* Cu2In2STe3 (C2): DFT-PBEsol (remark: doubtful: the gap is so narrow that the bands may be crossed or inverted) calculated band gap Eg 0.09 eV
* InAlGaP3 (Cc): SOGGA11-X calculated band gap Eg 4.08 eV
* BaMn2Sb2O (P4/mmm), on the lattice of BaMn2As2O: hybrid DFT (HSE06) calculated band gap Eg 0.00 eV
* KLiSe (P4/nmm), at a pressure of 1.5 GPa: PBE0@PBE calculated band gap Eg 4.55 eV
* MAX-phase Mo2GaC, uniaxial ε_[1-100] = +2%, ε⊥ = 0: hybrid DFT (HSE06) calculated band gap Eg 0.00 eV; vs lab value: unstrained Mo2GaC (P63/mmc): band gap 0 eV (a metal, no gap)
* Zn5NiO6 (C2/m), under +1.5% shear between [100] and [010]: DFT (r2SCAN) calculated band gap Eg 1.37 eV
* B3AlP3Sb (Cm): DD-r²SCANH calculated band gap Eg 0.98 eV
* GaAl2N3 (Immm), -2.4% uniaxial strain along [010]: MN12-SX calculated band gap Eg 4.55 eV; vs lab value: GaAl2N3 (alloy, P63mc): band gap 4.87 eV (film, optical transmittance and reflectance)
* zinc-blende CdS (F-43m), -0.5% biaxial strain in the (110) plane: DFT (r2SCAN) calculated band gap Eg 1.53 eV; vs lab value: unstrained CdS (sphalerite, F-43m): band gap 2.42 eV (298 K)
* SrAgIrGe2 (I-4m2): DFT-PBEsol calculated band gap Eg 0.00 eV
* ScInSe2 (R-3m): M06-2X calculated band gap Eg 2.37 eV
* β-LiAl (Fd-3m), +0.75% equibiaxial strain in (110): BLYP calculated band gap Eg 0.00 eV; vs lab value: unstrained LiAl (NaTl type, Fd-3m): band gap 0 eV (metallic, no gap)
* ordered MnS0.5Te0.5 (Pmn21), at a pressure of 1.5 GPa: hybrid DFT (HSE06) calculated band gap Eg 1.19 eV
* MgHgZn3S5 (R3m): HSEsol calculated band gap Eg 1.88 eV
* CsBiTe2 (R-3m): DFT (LDA) calculated band gap Eg 0.92 eV
* ordered In0.75Al0.25N (Cm): DFT-PBEsol (remark: doubtful: the gap is so narrow that the bands may be crossed or inverted) calculated band gap Eg 0.07 eV
* TiZrGeSe6 (R3): DFT (r2SCAN) calculated band gap Eg 0.00 eV
* Y3Sc2Ga2N7 (R-3m): DFT (r2SCAN) calculated band gap Eg 0.87 eV
* Ba2Ga3Si3In2 (C2): hybrid DFT (HSE06) calculated band gap Eg 0.00 eV
* Rh2ZnAl (Fm-3m): HSEsol calculated band gap Eg 0.00 eV
* CaClI (C2/m), under uniaxial strain of +3% in the [001] direction: HSE06+D3 calculated band gap Eg 5.35 eV
* Li2CrOCl5 (Cm): DFT-PBEsol calculated band gap Eg 1.22 eV
* ZrGa2In (P4/mmm): hybrid DFT (HSE06) calculated band gap Eg 0.00 eV
* Ag4SiGeSe2S4 (Cm): HISS calculated band gap Eg 1.52 eV
* In5AgS8 (F-43m): HISS calculated band gap Eg 1.60 eV; vs lab value: In5AgS8 (Fd-3m): band gap 1.8 eV (Pt-loaded photocatalyst)
* TiNiCuAl (F-43m), -1% biaxial strain in the (001) plane: HSE12s calculated band gap Eg 0.00 eV
* Lu2InSn3O6 (C2/m), -1% biaxial strain in the (010) plane: HSEsol+SOC calculated band gap Eg 0.00 eV
* W3Rh5 (Amm2), at 4.5 GPa: DFT (LDA) calculated band gap Eg 0.00 eV
* ZrMo2O8 (Pmn21): B1WC calculated band gap Eg 4.55 eV
* Bi2Sb2S3Se3 (R3m): HSE06+D3(BJ) calculated band gap Eg 0.72 eV
* BaBeGeO4 (Cm), on the lattice of BaBeSiO4: CAM-B3LYP calculated band gap Eg 9.07 eV
* Sr2AuP (Fm-3m): PBE0 calculated band gap Eg 1.46 eV